Simulation summary

r²SCAN predicts that Ti2Si3C5 (R3m) (-2.4% biaxial strain in the (0001) plane) has a directional harmonic mean hole mass ⟨1/m_h*⟩⁻¹ of 0.733 m_e, a ΔE vs. the undeformed cell of 19.59 meV atom⁻¹ and an average in-plane stress (tensile positive) of -11.81 GPa. PBE predicts that ordered Mg₀.₅Zn₀.₅F₂ (#65) has a formation energy from the elements of -2.92 eV per atom. r²SCAN+rVV10 predicts that CrTa₂Si₆ (#21) has a computed band gap E_g of 0.00 eV. LDA predicts that a freestanding sheet of Mn₂AsPS₆ (in-plane strain: +6%, biaxial) has a largest local magnetic moment (spin contribution) of 3.689 μB. PBEsol predicts that rock-salt CdSe (under uniaxial strain of +1.2% in the [111] direction) has a volume per atom of 22.6 Å³/atom. Measurements on unstrained CdSe (P63mc) find a volume of 28.05 Å³/atom (diffraction). SevenNet-l3i5 (machine-learned potential) gives Pb₂Cd₂NiAu (#22) a bulk modulus K of 57 GPa. PBEsol gives V₄ZrN₅ (#71) a volume per atom of 9.2 Å³/atom. HSE06@PBE predicts that WZnSr₂O₆ (#14) (remark: doubtful: the step to a band edge, which was taken from another method's bands, may not hold here) has a computed band gap E_g of 4.98 eV. PBE+D3(BJ) gives Sn₂VS₃Se₃ (#156) (under uniaxial strain of -2.4% in the [11̄00] direction) a lattice parameter a of 3.559 angstrom, a unit-cell edge length c of 17.61 angstrom, a volumetric mass density of 5.260 g/cc, an average nearest-neighbor distance ⟨d_NN⟩ of 2.547 angstrom, a minimum distance from S to its nearest neighbors of 2.542 angstrom and a distance from sulfur to the furthest atom in its first coordination sphere of 2.573 angstrom. PBE+U gives CoKCs₂F₅ (#127) a computed k-mesh bandgap (can be wider than the actual bandgap, values under 0.1 eV given as 0) of 3.17 eV. r²SCAN predicts that brookite TiO2 (Pbca) (+3% biaxial strain in the (100) plane) has a lowest optical-branch frequency at the BZ center (negative for an imaginary mode) of 93.13 cm^-1. AM05 predicts that Hf2S (P63/mmc) (-0.5% biaxial strain in the (11-20) plane) has a computed band gap E_g of 0.00 eV. PBEsol predicts that In₂Lu₃N₅ (#12) has a CBM effective mass of 0.34 m_e. r²SCAN+rVV10 predicts that InB₂N₃ (#42) has a directional harmonic mean hole mass ⟨1/m_h*⟩⁻¹ of 1.075 m_e. r²SCAN gives Nb4AlN5 (C2/m) (-3% biaxial strain in the (100) plane) a computed band gap E_g of 0.00 eV. PBE predicts that HfSiC₂ (#186) has a computed direct band gap of 1.081 eV. PBEsol+U predicts that NaLaZr2O6 (Cmmm) (remark: doubtful) has a directional harmonic mean hole mass ⟨1/m_h*⟩⁻¹ of 1.562 m_e. LDA predicts that SnVSe₂S₂ (#156) (under uniaxial strain of -3% in the [11̄00] direction) has a magnetic moment of 0.18 μB/atom. PBE predicts that RuO2 (P42/mnm) (+1% biaxial strain in the (001) plane) has a density of states N(E) averaged over approximately E_F ± 0.2 eV of 0.605 states/eV per atom. r²SCAN predicts that Si₂C₃ (#166) (remark: doubtful: it includes the strain energy of another functional's geometry) has a formation energy from the elements of 0.51 eV per atom. PBEsol predicts that NaNiF₃ (#221) (remark: doubtful) has a G_VRH of 31.80 GPa, an aggregate Young's modulus Y (VRH) of 85.91 GPa, an elastic stiffness coefficient c11 of 166.6 GPa, an elastic stiffness coefficient c12 of 60.50 GPa, an elastic stiffness coefficient c44 of 22.30 GPa and a ν (Hill average) of 0.351. optB88-vdW predicts that Cd₂Pt₂MnCr (#6) has a computed band gap E_g of 0.00 eV. CHGNet 0.3.0 (machine-learned potential) gives CSi3 (R3m) a volume per atom of 14.1 Å³/atom. MACE-MPA-0 (machine-learned potential) predicts that MoN (#194) has a volume per atom of 9.9 Å³/atom. As measured, MoN (P63mc) has a volume of 10.01 Å³/atom (diffraction). r²SCAN gives clinoenstatite (MgSiO3) (P21/c) a formation energy from the elements of -3.07 eV per atom. In the lab, it shows a formation enthalpy of -1545 kJ/mol (enstatite (monoclinic), 298 K). vdW-DF2 predicts that MgCd5Se3Te3 (P3m1) (-0.5% uniaxial strain along [0001]) has a computed band gap E_g of 0.36 eV. LDA (VWN) gives PtHfS₄ (#156) (lattice fixed to that of HfSnS₄) a CBM effective mass of 0.61 m_e. MACE-MPA-0 (machine-learned potential) predicts that RuTaO₄ (#14) (remark: without LO-TO splitting) has a highest Γ-point phonon frequency of 693 cm^-1. HSE06@PBE gives ordered AlSe₀.₅S₀.₅ (#187) a computed direct band gap of 3.113 eV. GW (G₀W₀@PBE) predicts that SnPbO₃ (#38) has a computed band gap E_g of 1.96 eV. When SnPbO3 (Fd-3m) is measured, the band gap is 2.8 eV (powder, UV-vis diffuse reflectance). PBE gives wurtzite GaAs (#186) (at 0.5 GPa) a computed band gap E_g of 0.20 eV. Experimentally, GaAs (phase not stated) has a band gap of 1.43 eV (low-temperature grown). LDA predicts that Ag₃Sb (#221) (at 10 GPa) has a density of states N(E) averaged over approximately E_F ± 0.2 eV of 0.269 states/eV per atom.